Calculated properties

With DFT (PBEsol), we obtain for tetragonal B2Fe5P in I4/mcm, no. 140 ((001) plane strained biaxially by +1.5%) a density of states within about 0.4 eV of the Fermi level of 0.940 states/eV per atom, a spin polarisation near the Fermi level of -40.18 %, a largest spin moment on one atom of 1.871 μB and a mean in-plane stress, positive in tension of 4.259 GPa. When unstrained B2Fe5P (tetragonal, I4/mcm) is measured, the ordered moment is 1.73 μB (for Fe, magnetization).

With r2SCAN+rVV10, we obtain for trigonal CPbSiSn in P3m1, no. 156 a density of states within about 0.4 eV of the Fermi level of 0.327 states/eV per atom.